PBEsol ΔSCF, scaled to measurement predicts that KGd3O2NBr3 (Fmmm) has an estimated energy of the first Ce³⁺ 4f–5d absorption band of 2.50 eV.
r²SCAN+U ΔSCF, scaled to measurement gives LiSrScN2 (P21/c) an estimated energy of the first Ce³⁺ 4f–5d absorption band of 1.89 eV.